Calculations on the Ca4GeN4 (001) surface in P-1 (Ca termination above CaN, from the bulk band edges) with DFT (r2SCAN) yield a valence band maximum below the vacuum level of 2.52 eV.
With DFT (r2SCAN), we obtain for a chemically disordered alloy of (LaxBi1−x)2Sn2O7 (x = 0.9) in Fd-3m (remark: The cell didn't keep the structure that is given, since the atoms of one kind of site moved 0.08 Å together, so its values are those of a distorted form) a ⟨La–O⟩ bond length of 2.55 angstrom and a ⟨Bi–O⟩ bond length of 2.58 angstrom.
With DFT (r2SCAN), we obtain for a chemically disordered alloy of (ScxIn1−x)2Si2O7 (x = 0.35) in C2/m a mean nearest-neighbour Sc–O distance of 2.13 angstrom and a mean nearest-neighbour In–O distance of 2.18 angstrom.
With r2SCAN+rVV10, we obtain for alpha-Bi2O2(SeO3) in Aem2 an average volume per atom of 15.7 Å3/atom. In experiments on it, the volume is 15.91 Å³/atom (293 K, diffraction).
Calculations on Nb on Ti's site in alpha-TiNBr in Pmmn with hybrid DFT (HSE06) (remark: further charges may be stable) yield a donor level (+/0) above E_v of 1.59 eV and a donor level (+/0) below E_c of 0.01 eV.
With DFT (r2SCAN), we obtain for the BaZn2(BO3)2 (001) surface in P212121 (a half layer of O termination above Ba, B, O, Zn, 3 O, Zn, BO, BO, Zn, 3 O, Zn, O, B, Ba, 2 O and Ba) a γ_surf of 0.90 J/m2.
With r2SCAN with HSE06 band edges, we obtain for the O_{P} defect in Cd2GeP4 in Pnma (site 4c at 0.1 0.25 0.96, in the growth that favours it most) a defect formation energy at the valence band maximum (q = +1) of 1.21 eV, a defect formation energy at the valence band maximum (q = 0) of 1.91 eV, a defect formation energy at the valence band maximum (q = -1) of 2.70 eV and a defect formation energy at the valence band maximum (q = -2) of 4.41 eV.
Calculations on the Cu2GaAlTe4 (103) surface in I-42m (a half layer of Cu termination above Te and Ga, from the bulk band edges) with r2SCAN+rVV10 yield a valence band maximum below the vacuum level of 4.68 eV.
Calculations on the BaH2TeO2F4 (100) surface in Pmn21 (H termination above OF, from the bulk band edges) with DFT (r2SCAN) yield a conduction band minimum below the vacuum level of 1.80 eV.
With r2SCAN+U+rVV10, we obtain for CaMn3Br8 in R-3m an average volume per atom of 28.2 Å3/atom.
With r2SCAN+rVV10 with HSE06 band edges, we obtain for the Al_{Sb} defect in Sb2S3 (antimony trisulfide) in C2/m (site 4i at 0.25 0 0.68, in the growth that favours it most) (remark: further charges may be stable) a defect formation enthalpy with the Fermi energy at midgap of 0.86 eV.
Calculations on the H_{i} defect in Li3NbO4 (lithium orthoniobate) in P2/c with r2SCAN with HSE06 band edges (remark: further charges may be stable) yield a zero-phonon energy for hole capture at a centre of charge -1 of 4.54 eV, a relaxation energy for hole capture in charge state -1 of 2.69 eV, a ⟨ħω⟩ (h⁺ capture, initial q = -1) of 68 meV, a lower-bound estimate of the Huang–Rhys parameter S for hole trapping in charge state -1 of 39.5, a classical activation energy for non-radiative capture of a hole by the defect with charge -1 of 0.32 eV and an emission peak energy for radiative hole capture in charge state -1 of 1.85 eV.